Computed values

MgCd4O5 (R3m) / rSCAN / hole mass (harmonic mean over directions) 0.337 m_e
tetragonal TaNbRu2 (P4/mmm), -1.2% biaxial strain in the (001) plane / PET-OMat-S (machine-learned potential) / energy relative to the unstrained cell 4.468 meV/atom / mean in-plane stress, positive in tension -3.711 GPa
GeSiO4 (I-4), +2.25% biaxial strain in the (001) plane, other dimensions held / LDA / energy relative to the unstrained cell 2.218 meV/atom / mean in-plane stress, positive in tension 1.063 GPa
Ruddlesden-Popper Sr2ZrO4, -2.4% uniaxial strain along [001], other dimensions held / PBEsol / mean distance to the nearest neighbour 2.129 Å / shortest distance from Sr to its first shell of neighbours 2.309 Å / longest distance from Sr to its first shell of neighbours 2.309 Å
Cu2CdSnO4 (C2/m) / MACE-MPA-0+D3(BJ) (machine-learned potential) / bulk modulus 100 GPa
monoclinic NbW2Mo (P2/m) / revPBE / density of states within about 0.4 eV of the Fermi level 0.443 states/eV per atom
MnCd (Pm-3m) / revTPSS / density of states within about 0.4 eV of the Fermi level 0.571 states/eV per atom / largest spin moment on one atom 3.800 μB
GeTiO3 (P4mm) / PBE / volume 13.2 Å³ per atom
hexagonal ScTaCO (P-6m2) / MACE-MPA-0 (machine-learned potential) / bulk modulus 258 GPa
orthorhombic YbSi (Cmcm) / PBEsol / lowest optical phonon at the zone centre (negative if imaginary) 83.69 cm⁻¹
triclinic SiGeSeS3 (P1) / PBEsol / formation energy -0.46 eV per atom
Zr2S2SeTe, sheet, on the lattice of Mo2S2SeTe / HSE06 / theoretical band gap 0.00 eV
orthorhombic Mg6SeTe5 (Cmmm), +2.4% biaxial strain in the (001) plane / r²SCAN (remark: doubtful) / lowest optical phonon at the zone centre (negative if imaginary) -97.85 cm⁻¹
AlB2-type HfB2, -3% uniaxial strain along [0001] / PBEsol / density of states within about 0.2 eV of the Fermi level 0.098 states/eV per atom / energy relative to the unstrained cell 12.14 meV/atom / uniaxial stress, positive in tension -13.23 GPa
tetragonal Ba2FeNbO6 (P4/mmm), +3.6% uniaxial strain along [001], other dimensions held / PBEsol (remark: not the ground state) / magnetic moment 0.41 μB per atom
triclinic Hf2ZrSi3N8 (P1) / r²SCAN+D3(BJ)-ATM / hole mass (harmonic mean over directions) 1.615 m_e
cubic NbO (Pm-3m) / LDA / density of states within about 0.2 eV of the Fermi level 0.392 states/eV per atom / shear modulus (Hill average) 161.6 GPa / Young's modulus (Hill average) 406.6 GPa / elastic constant C11 623.1 GPa / elastic constant C12 108.3 GPa / elastic constant C44 117.3 GPa
orthorhombic Pb3ZrTi2O9 (Cmm2) / RPBE / volume 15.4 Å³ per atom
TaPt2S4Se2 (P-3m1) / SCAN (remark: doubtful: it includes the strain energy of another functional's geometry) / formation energy -0.67 eV per atom
trigonal W2SSe3 (P-3m1), P-3m1 order with 20% unlike pairs / PBE+D3(BJ) / lattice constant a 3.247 Å / lattice constant c 25.26 Å / density 9.165 g/cm³ / mean distance to the nearest neighbour 2.495 Å
TiO2(B) (C2/m) / rigid-ion Morse (force field) (remark: doubtful: it relaxed to a cell whose proportions differ from the given one's by over 8%) / volume 12.3 Å³ per atom; vs experiment: TiO2 (P42/mnm): volume = 10.41 Å³/atom (diffraction)
pyrochlore Gd2Hf2O7 / PBE+U / formation energy -3.99 eV per atom
trigonal CaAlSiH (P3m1) / rVV10 / bulk modulus 54 GPa
trigonal In3AlGa2P6 (P31m) / PBE+D4 / electron effective mass 0.13 electron masses
tetragonal In4NPAs2 (P-42m), at 2 GPa / GFN1-xTB (tight binding) / volume 23.7 Å³ per atom
monoclinic TiSiN2O (Cc) / LDA / theoretical smallest direct gap 2.507 eV
MnMoS3 (P21/m), on the lattice of TiMoS3 / PBEsol / mean distance to the nearest neighbour 2.325 Å / mean distance from the Mn site to its 6 nearest neighbours 2.365 Å
cubic MoFe2Al (Fm-3m) / SevenNet-l3i5 (machine-learned potential) / volume 12.5 Å³ per atom
tetragonal Ba3ZrPb2O9 (P4/mmm) / revPBE (remark: doubtful: it includes the strain energy of another functional's geometry) / formation energy -2.04 eV per atom
As2Sb2SeS3Te2, ultrathin sheet / PBEsol (remark: doubtful) / ionization energy 5.92 eV
monoclinic Na2TiO3 (C2/c), +1% uniaxial strain along [001], other dimensions held / r²SCAN / theoretical band gap 3.79 eV
orthorhombic In5P2As2Sb (Imm2), +3% biaxial strain in the (001) plane / PET-OMAD-S+D3(BJ) (machine-learned potential) / energy relative to the unstrained cell 9.475 meV/atom / mean in-plane stress, positive in tension 1.757 GPa